Computed values

With HSE06+D3, we obtain for AgAsSe2 (space group R-3m) a formation energy of -0.10 eV/atom. Measurements on AgAsSe2 (phase not stated) find a formation enthalpy of -54.4 kJ/mol, or -0.141 eV/atom (298 K, EMF).
With r²SCAN+D3, we obtain for tetragonal barium dioxide (space group I4/mmm) an electronic permittivity of 3.37.
Calculations on orthorhombic NaSc(SeO3)2 (space group Pnma) with B3LYP yield a volume of 15.1 Å³/atom. Experimentally, NaSc(SeO3)2 (Pnma) has a volume of 14.24 Å³/atom (298 K, diffraction).
With r²SCAN+rVV10, we obtain for chalcopyrite CuAlS2 (space group I-42d) a calculated least direct gap of 2.23 eV. As measured, it has a band gap of 3.49 eV (300 K, optical).
Calculations on tetragonal sodium tetrathioantimonate (space group P$\bar{4}$2$_{1}$c) with PBE0 yield a highest phonon at Γ with LO-TO splitting of 414 cm⁻¹.
Calculations on NaMgF3 (space group Pnma) with DFT (PBEsol) yield an isotropic shear modulus of 43.0 GPa, an isotropic Young's modulus of 108 GPa, an isotropic Poisson's ratio of 0.251, an elastic constant C11 of 136 GPa, an elastic constant C12 of 41.3 GPa and an elastic constant C13 of 50.2 GPa. As measured, it has a shear modulus of 46.7 GPa (single crystal, Brillouin spectroscopy).
With r²SCAN+D4, we obtain for K3SmGa3B12S12I (space group P6322) a lattice constant a of 12.848 Å and a lattice constant c of 9.278 Å. When K3SmGa3B12S12I (P6322) is measured, a = 12.921, c = 9.318 Å (293 K, diffraction).
Calculations on trigonal Cr$_{2}$N (chromium heminitride) (space group P$\bar{3}$1m) with DFT (r2SCAN) yield a cohesive energy of 4.35 eV per atom. In the lab, it shows a cohesive energy of 4.78 eV per atom (hexagonal, atomization enthalpy at 298 K, thermochemical cycle).
Calculations on millerite (NiS) (space group R3m) with BEEF-vdW yield a magnetic moment of 0.00 μB/atom.
Calculations on double perovskite Cs2NaFeCl6 (space group Fm-3m) with r²SCAN+U+rVV10 (remark: with HSE06's ε∞) yield a highest phonon at Γ with LO-TO splitting of 309 cm⁻¹.
With rVV10, we obtain for perovskite barium zirconium trisulfide (space group Pnma) a lattice constant a of 7.169 Å, a lattice constant b of 10.069 Å and a lattice constant c of 7.058 Å. In the lab, it shows a = 7.056, b = 9.962, c = 6.996 Å (distorted perovskite (GdFeO3 type), single crystal, 100 K, Pnma setting, single-crystal X-ray diffraction, on the paper's own axes).
With r²SCAN with independent particles and r²SCAN's gap, at long wavelengths, we obtain for cubic Sr(NO$_{3}$)$_{2}$ (strontium dinitrate) (space group Pa$\bar{3}$) (r2SCAN-optimized structure) a refractive index of 1.71 and a birefringence of 0.000. Experiment gives Sr(NO3)2 (Pa-3) a refractive index of 1.5878 (cubic, at 589 nm).